Simulation summary

| Formula | Space group | System | measured | Functional | Remark | Result |
|---|---|---|---|---|---|---|
| TiPd2Co | No. 123 | - | - | GGA-PBEsol | - | bulk modulus 208 GPa |
| C40 TiSi2 | No. 180 | -2% biaxial strain in the (10-10) plane | unstrained TiSi2 (ε): band gap 0 eV (metallic, no gap) | HSE | - | computed band gap 0.00 eV |
| Pb3Sb2O8 | C2/m | +3% biaxial strain in the (001) plane, other dimensions held | - | HSE | - | computed band gap 3.10 eV |
| Mg6Ni2Ag | No. 164 | - | - | r²SCAN | - | bulk modulus 64 GPa |
| Ca2Al3Ga5 | No. 38 | - | - | r²SCAN | - | formation energy -0.34 eV per atom |
| Hf4MnRh3 | No. 123 | +2.4% uniaxial strain along [110] | - | r²SCAN | - | lattice constant a 3.279 Å; lattice constant c 12.60 Å; density 13.22 g/cm³; mean distance to the nearest neighbour 2.746 Å; shortest distance from Hf to its first shell of neighbours 2.729 Å; longest distance from Hf to its first shell of neighbours 3.279 Å |
| Pb5GeO8 | No. 2 | - | - | rev-vdW-DF2 | doubtful | hole mass (harmonic mean over directions) 1.987 m_e |
| CoNi3GeSi3 | R3 | +3% biaxial strain in the (0001) plane | - | r²SCAN | - | density of states within about 0.2 eV of the Fermi level 0.321 states/eV per atom; energy relative to the unstrained cell 17.81 meV/atom; mean in-plane stress, positive in tension 7.877 GPa |
| MnZrO3 | No. 161 | -0.75% biaxial strain in the (0001) plane | - | r²SCAN | - | net magnetic moment 0.00 μB per atom |
| CuAg3V4O12 | No. 71 | +3% biaxial strain in the (001) plane, other dimensions held | - | CHGNet 0.3.0 (machine-learned potential) | - | energy relative to the unstrained cell 25.22 meV/atom; mean in-plane stress, positive in tension 12.19 GPa |
| CaTiIrGa | No. 216 | - | - | r²SCAN | - | computed smallest direct gap 1.486 eV |
| Pb6SSe4Te | No. 156 | +2.4% biaxial strain in the (0001) plane, other dimensions held | - | HSE | - | mean distance to the nearest neighbour 3.093 Å; shortest distance from S to its first shell of neighbours 3.018 Å; longest distance from S to its first shell of neighbours 3.124 Å |
| CaAgSb | No. 62 | +1.5% biaxial strain in the (001) plane | unstrained CaAgSb (Pnma): volume 24.75 Å³/atom (diffraction) | optB88-vdW | - | volume 25.5 Å³ per atom |
| TaWS2Se2 | P-3m1 | - | - | r2SCAN+D3(BJ) | - | bulk modulus 57 GPa |
| BiSF | P63mc | - | - | rev-vdW-DF2 | - | bulk modulus 55 GPa |
| Mg2SiS4 | P-3m1 | -1% uniaxial strain along [11-20] | - | GGA-PBEsol | - | hole mass (harmonic mean over directions) 1.427 m_e; energy relative to the unstrained cell 0.382 meV/atom; uniaxial stress, positive in tension -0.604 GPa |
| HgZn4SeTe4 | No. 8 | at 6 GPa | - | CAM-B3LYP | - | computed smallest direct gap 4.642 eV |
| GaAlPAs | No. 156 | -1.5% biaxial strain in the (0001) plane | - | MS2 | - | volume 21.2 Å³ per atom |
| RbKMg2BiSb | No. 39 | - | - | r²SCAN | doubtful | hole mass (harmonic mean over directions) 0.489 m_e |
| Nb3AlN2 | P63/mmc | -3% biaxial strain in the (0001) plane, other dimensions held | - | r2SCAN+SOC | - | computed band gap 0.00 eV |
| CoNiCu4Al4 | No. 8 | at 3 GPa | - | r²SCAN | - | lattice constant a 11.50 Å; lattice constant b 3.985 Å; lattice constant c 6.610 Å; density 6.283 g/cm³; mean distance to the nearest neighbour 2.385 Å; shortest distance from Al to its first shell of neighbours 2.279 Å |
| RuNi6Pd2 | No. 71 | - | - | r²SCAN | doubtful | formation energy 0.06 eV per atom |
| La3Sb2Te | No. 164 | - | - | r²SCAN | - | elastic constant C33 80.38 GPa; elastic constant C44 46.27 GPa; Poisson's ratio (Hill average) 0.262; longitudinal speed of sound in a polycrystal 3.958 km/s; transverse speed of sound in a polycrystal 2.248 km/s; elastic Debye temperature 227.4 K |
| Ca2Cu3AlGa4 | No. 115 | - | - | PET-OMat-S (machine-learned potential) | - | shear modulus (Hill average) 25.53 GPa; Young's modulus (Hill average) 67.90 GPa; elastic constant C11 91.02 GPa; elastic constant C12 42.78 GPa; elastic constant C13 59.87 GPa; elastic constant C33 96.49 GPa |